1. Cu2BeCl4 (I-42m): DFT-PBEsol (remark: doubtful: two programs disagree under PBEsol) Poisson's ratio (Voigt–Reuss–Hill average) 0.319, longitudinal wave velocity of the polycrystalline aggregate 3.891 km/s
2. ordered Si0.5Sn0.5 (P6_3mc), (0001) in-plane biaxial strain of -1%: DFT-PBEsol average volume per atom 26.5 Å³/atom
3. RhWTi2 (P4/mmm): PET-OMat-S (machine-learned potential) compression modulus 190 GPa
4. CdZn2STe2 (I-4m2), -1.5% uniaxial strain along [001]: MACE-MPA-0 (machine-learned potential) lowest zone-center optical phonon frequency (negative if imaginary) 35.66 cm^-1
5. ordered Sn0.5Ge0.25Si0.25 (R3m), (0001) in-plane biaxial strain of -1.5%: TASK calculated bandgap energy 0.59 eV
6. cubic AlN (F-43m), +3.38% shear, axes [110] and [001]: evGW@r²SCAN calculated bandgap energy 5.42 eV; vs experimental value: unstrained AlN (zinc blende, F-43m): band gap = 5.34 eV (indirect)
7. InRh2Fe (Fm-3m): DFT-r2SCAN unit-cell parameter a 6.206 Å, density ρ 10.46 g/cm³, mean distance to the closest neighbouring atom 2.687 Å
8. Ni5AgPtFe (P4/mmm): DFT-r2SCAN density ρ 11.11 g/cm³, mean distance to the closest neighbouring atom 2.498 Å, unit-cell parameter a 3.736 Å, cell parameter along the c axis 6.987 Å, mean Ag-site bond distance (CN = 12) 2.661 Å
9. AgIrCaBaN (Imma), (001) in-plane biaxial strain of -1%: DFT-r2SCAN average volume per atom 22.2 Å³/atom
10. ordered Zr0.5Ti0.5O (P321): DFT (LDA) (remark: doubtful: it includes the strain energy of another functional's geometry) ΔHf -3.06 eV per atom
11. emplectite (BiCuS2), P = 3 GPa: PET-MAD-S 1.6 (machine-learned potential) average volume per atom 20.9 Å³/atom; vs experimental value: BiCuS2 (Pnma) at ambient pressure: volume = 21.85 Å³/atom (diffraction)
12. NaBrF2 (P63/mmc): DD-RSH-CAM calculated Eg^dir 6.070 eV
13. ordered CaSe0.25Te0.75 (Cmmm): DFT-r2SCAN average volume per atom 30.9 Å³/atom
14. ZrAu2Al (P63/mmc): DFT-r2SCAN ΔHf -0.60 eV per atom
15. Pb3Sn2Si3 (Cmm2): PET-MAD-S 1.6 (machine-learned potential) lowest zone-center optical phonon frequency (negative if imaginary) 23.87 cm^-1
16. TiMo2Se6 (C2/m): r²SCAN+rVV10 (remark: without LO-TO splitting) ω_max(Γ) 333 cm^-1